matlockite-type CaHBr: calculated and measured properties

### Density
| source | value | notes |
|---|---|---|
| expt. | 3.41 g/cm³ | PbFCl type |
| expt. | 3.38 g/cm³ | PbClF type, 298 K |
| r²SCAN+rVV10 | 3.47 g/cm³ | calculated |
| DFT-PBE | 3.01 g/cm³ | calculated |
| HSE06+D3 | 3.66 g/cm³ | calculated |
| PBE+D3(BJ) | 3.532 g/cm³ | calculated |
| optB86b-vdW | 3.49 g/cm³ | calculated |
| DFT-r2SCAN | 3.32 g/cm³ | calculated |
| rev-vdW-DF2 | 3.47 g/cm³ | calculated |

### Volume
| source | value | notes |
|---|---|---|
| expt. | 19.62 Å³/atom | diffraction |
| rev-vdW-DF2 | 19.3 Å³/atom | calculated |
| DFT-PBE | 22.23 Å³/atom | calculated |
| DFT (LDA) | 17.62 Å³/atom | calculated |
| DFT-r2SCAN | 20.17 Å³/atom | calculated |
| r²SCAN+D3(BJ) | 19.27 Å³/atom | calculated |
| optB86b-vdW | 19.2 Å³/atom | calculated |
| HSE06+D3 | 18.32 Å³/atom | calculated |
| SevenNet-l3i5+D3(BJ) (machine-learned potential) | 19.17 Å³/atom | calculated |
| PET-OMAD-S+D3(BJ) (machine-learned potential) | 17.49 Å³/atom | calculated |
| PBE+D3 | 19.59 Å³/atom | calculated |
| r²SCAN+rVV10 | 19.28 Å³/atom | calculated |
| PBE+D3(BJ) | 18.96 Å³/atom | calculated |

### Lattice constant c
| source | value | notes |
|---|---|---|
| expt. | 7.911 Å | PbFCl type |
| PBE+D3(BJ) | 7.778 Å | calculated |

### Lattice constant a
| source | value | notes |
|---|---|---|
| expt. | 3.858 Å | PbFCl type |
| expt. | 3.871 Å | powder, Guinier X-ray diffraction |
| PBE+D3(BJ) | 3.824 Å | calculated |